Computed values

Ba₃O₆RhSc in R-3c, no. 167 | r²SCAN (remark: without LO-TO splitting) | maximum zone-center phonon frequency (no LO-TO splitting) 577 1/cm
ordered Sr₃.₅Ca₀.₅IrO₆ in R32, no. 155 | PBEsol+U (remark: without LO-TO splitting) | maximum zone-center phonon frequency (no LO-TO splitting) 596 1/cm
rhombohedral strontium monouranate | r²SCAN (remark: without LO-TO splitting) | maximum zone-center phonon frequency (no LO-TO splitting) 688 1/cm
AgZr2(PO4)3 in R-3c | r²SCAN (remark: without LO-TO splitting) | maximum zone-center phonon frequency (no LO-TO splitting) 1209 1/cm
orthorhombic La₂O₅Ti | r²SCAN (remark: without LO-TO splitting) | maximum zone-center phonon frequency (no LO-TO splitting) 826 1/cm
FeSi64 in P-43m | r²SCAN (remark: without LO-TO splitting) | maximum zone-center phonon frequency (no LO-TO splitting) 515 1/cm
Ag₂MnSe₄Si in Pmn2₁, no. 31 | r²SCAN+rVV10 (remark: without LO-TO splitting) | maximum zone-center phonon frequency (no LO-TO splitting) 424 1/cm
BiSeBr in Pnma | r²SCAN+rVV10 (remark: without LO-TO splitting) | maximum zone-center phonon frequency (no LO-TO splitting) 191 1/cm [observed: BiSeBr (Pnma): highest zone-centre phonon 180 cm⁻¹ (film, Raman)]
Ir3Sn7 in Im-3m | r²SCAN (remark: without LO-TO splitting) | maximum zone-center phonon frequency (no LO-TO splitting) 229 1/cm
δ-tripotassium hexafluoroaluminate | r²SCAN (remark: has imaginary modes; without LO-TO splitting) | maximum zone-center phonon frequency (no LO-TO splitting) 597 1/cm
Mo₃V in Fm-3m, no. 225 | r²SCAN (remark: without LO-TO splitting) | maximum zone-center phonon frequency (no LO-TO splitting) 281 1/cm
IrSn₂ in Fm-3m, no. 225 | r²SCAN (remark: without LO-TO splitting) | maximum zone-center phonon frequency (no LO-TO splitting) 144 1/cm